First-principles data

compound  symmetry  case  method  remark  result  experiment
ordered YSc0.5Ga0.5N2  Pmmm, No. 47  -  PET-MAD-S 1.6 (machine-learned potential)  without LO-TO splitting  top optical phonon 642 cm⁻¹  -
MgZn7O8  P3m1  +3% biaxial strain in the (0001) plane  r2SCAN  -  static permittivity 9  -
TaNi5  P-62m, No. 189  uniaxially strained by -3% along [0001]  HSE06  -  lowest optical phonon at the zone centre (negative if imaginary) 141.8 cm⁻¹  -
Hf3Te2  I4/mmm, No. 139  -  r2SCAN+rVV10  -  density of states within about 0.2 eV of the Fermi level 0.425 states/eV per atom  -
AlBN2  Cm  +1% biaxial strain in the (100) plane  MN15  -  calculated smallest direct gap 6.232 eV  -
Li2O  Fm-3m, No. 225  uniaxially strained by +3% along [001]  BEEF-vdW  without LO-TO splitting  top optical phonon 529 cm⁻¹  unstrained Li2O (antifluorite, Fm-3m): highest zone-centre phonon 520 cm⁻¹ (powder, Raman spectroscopy)
ordered Ga0.5Al0.5P  R-3m, No. 166  under biaxial strain of +1% in the (0001) plane  SOGGA  -  volume 21 Å³ per atom  -
GeSn2S2Se4  P3m1, No. 156  -  HSE06  -  calculated smallest direct gap 1.119 eV  -
ZnIn4P4S  R3m, No. 160  -  MACE-MPA-0 (machine-learned potential)  -  shear modulus (Hill average) 27.25 GPa; Young's modulus (Hill average) 71.69 GPa; elastic constant C11 107.2 GPa; elastic constant C12 46.15 GPa; elastic constant C13 38.77 GPa; elastic constant C33 121.6 GPa  -
KRbH2F4  I422  at 2 GPa  r2SCAN+D3(BJ)-ATM  -  lowest optical phonon at the zone centre (negative if imaginary) 70.74 cm⁻¹; mean electronic relative permittivity 1.953; long-wavelength refractive index (mean over directions) 1.397; birefringence (extraordinary less ordinary index) -0.018  -
Mg2GeSiN4  I-4  -  DD-RSH-CAM  -  calculated band gap 5.6 eV  -
HfZrRu2Sb2  P-4m2  +2.4% uniaxial strain along [110]  r2SCAN  -  density of states within about 0.2 eV of the Fermi level 1.255 states/eV per atom; energy relative to the unstrained cell 5.670 meV/atom; uniaxial stress, positive in tension 3.555 GPa  -
CuSn2  Fm-3m, No. 225  -  PBEsol  -  Drude plasma energy (mean over directions) 8.823 eV; resistivity times mean free path, ρλ (mean over directions) 8.259 10⁻¹⁶ Ω m²  -
zircon-type BiVO4  -  uniaxially strained by +4.5% along [001]  HSE06+BSE  -  binding energy of the lowest direct exciton 0.440 eV; energy of the lowest bright exciton 3.235 eV; refractive index at 589 nm with excitons 2.518  unstrained BiVO4 (phase not stated): refractive index 2.45 (at 670 nm, mean index)
MoRh2Al3  P4/mmm, No. 123  -  PET-OMAD-S (machine-learned potential)  without LO-TO splitting  top optical phonon 393 cm⁻¹  -
In6P3SbAs2  C2/m, No. 12  -  PBEsol  -  volume 22 Å³ per atom  -
Sr2RuAlO6  Fm-3m, No. 225  +1.5% biaxial strain in (001), no Poisson relaxation  MS1  not the ground state; doubtful: the cell isn't fully relaxed  net moment 0.3 μB per atom  -
TaMnCoAl  F-43m  at 1.5 GPa  PBEsol  without LO-TO splitting  top optical phonon 342 cm⁻¹  -
ZrPtAg  I4mm, No. 107  -  MACE-MPA-0 (machine-learned potential)  -  elastic constant C44 65.35 GPa; Poisson's ratio (Hill average) 0.320  -
ordered CoAlSn0.5Si0.5  Imma, No. 74  -  MACE-MPA-0 (machine-learned potential)  -  shear modulus (Hill average) 60.27 GPa; Young's modulus (Hill average) 156.0 GPa; Poisson's ratio (Hill average) 0.294; longitudinal speed of sound in a polycrystal 5.935 km/s; transverse speed of sound in a polycrystal 3.207 km/s; elastic Debye temperature 431.7 K  -
Ag2MnPbSe4  I-42m  -  WC  doubtful: it relaxed to a cell whose proportions differ from the given one's by over 8%  volume 27 Å³ per atom  -
YTiB4  P6/mmm  -  HSE06  -  volume 10 Å³ per atom  -
Li7O2Cl3  I4/mmm, No. 139  under 1.5 GPa pressure  r2SCAN  -  volume 12 Å³ per atom  -
Y2RuCo3  R-3m, No. 166  with the lattice vectors of Sc2RuCo3  HISS  -  calculated band gap 0.0 eV  -